{"compound": "Ca2SeS", "space_group": "R-3m", "method": "DD-RSH-CAM", "theoretical band gap Eg [eV]": 3.81}
{"compound": "L12 Ni3Fe", "space_group": "Pm-3m", "system": "+1.2% biaxial strain in the (001) plane", "method": "optB88-vdW", "theoretical band gap Eg [eV]": 0.00}
{"compound": "NiAu2CuSn2", "space_group": "Immm, No. 71", "method": "TPSS", "theoretical band gap Eg [eV]": 0.00}
{"compound": "ordered Mg0.5Cd0.5Te0.75S0.25", "space_group": "Cm, No. 8", "method": "HSE06", "theoretical band gap Eg [eV]": 1.97}
{"compound": "RbCaH2F", "space_group": "P4/mmm, No. 123", "system": "uniaxial strain ε = +0.8% along [100]", "method": "WC", "theoretical band gap Eg [eV]": 2.88}
{"compound": "YSeF", "space_group": "P-6m2", "method": "HSE06", "theoretical band gap Eg [eV]": 2.34}
{"compound": "barium peroxide (BaO2)", "space_group": "C2/m, No. 12", "system": "at the lattice parameters of SrO2", "method": "DD-PBE0", "theoretical band gap Eg [eV]": 4.49}
{"compound": "Al2B3N5", "space_group": "R3m", "method": "HSE06", "theoretical band gap Eg [eV]": 4.02}
{"compound": "KTiO3", "space_group": "C2/m, No. 12", "system": "at the lattice parameters of KHfO3", "method": "HSE06", "theoretical band gap Eg [eV]": 3.13}
{"compound": "4H-zinc sulfide", "system": "uniaxial strain ε = -2.4% along [11-20]", "expt.": "unstrained ZnS (4H, P63mc): band gap 3.85 eV", "method": "B1WC", "theoretical band gap Eg [eV]": 3.18}
{"compound": "Sc2TiCu3", "space_group": "Cmmm, No. 65", "system": "at the lattice parameters of Sc2TiPd3", "method": "r2SCAN", "theoretical band gap Eg [eV]": 0.00}
{"compound": "InAl2BP4", "space_group": "R3m, No. 160", "system": "at a pressure of 16 GPa", "method": "PBEsol+SOC", "theoretical band gap Eg [eV]": 0.00}
{"compound": "ordered Hf0.75Zr0.25S2", "space_group": "Pm, No. 6", "method": "HSE06+D3(BJ)", "theoretical band gap Eg [eV]": 1.43}
{"compound": "LaNiO2", "space_group": "P4/mmm, No. 123", "system": "-2.4% (001) biaxial strain", "method": "HSEsol", "theoretical band gap Eg [eV]": 0.00}
{"compound": "Rb2MgSiS4", "space_group": "I-42m", "method": "DD-r2SCANH", "theoretical band gap Eg [eV]": 5.87}
{"compound": "Mg2BrI3", "space_group": "Pm", "method": "HSE06+D3", "theoretical band gap Eg [eV]": 4.56}
{"compound": "ordered Mg0.75Cd0.25Te", "space_group": "P-4m2, No. 115", "expt.": "Mg0.75Cd0.25Te (alloy, F-43m): band gap 2.8 eV (film)", "method": "PBE0-1/3", "theoretical band gap Eg [eV]": 3.92}
{"compound": "B4CO4", "space_group": "I-4", "system": "at 10 GPa", "method": "HSE06", "theoretical band gap Eg [eV]": 7.06}
{"compound": "BaMgAsBr", "space_group": "P4/nmm", "method": "TM", "theoretical band gap Eg [eV]": 1.21}
{"compound": "Y3PSe2", "space_group": "P-3m1, No. 164", "system": "at the lattice parameters of Y3PS2", "method": "PBEsol+SOC", "theoretical band gap Eg [eV]": 0.00}
{"compound": "PbGe2Te3", "space_group": "Cm", "system": "+1% biaxial strain in the (001) plane", "method": "HSE06", "theoretical band gap Eg [eV]": 0.85}
{"compound": "YSc2InN4", "space_group": "Cmmm", "method": "sX-LDA", "theoretical band gap Eg [eV]": 1.54}
{"compound": "Cs2AuAs", "space_group": "Cmcm", "method": "HLE17", "theoretical band gap Eg [eV]": 1.58}
{"compound": "TaO", "space_group": "R-3m", "system": "on the lattice of VO", "method": "r2SCAN", "theoretical band gap Eg [eV]": 0.00}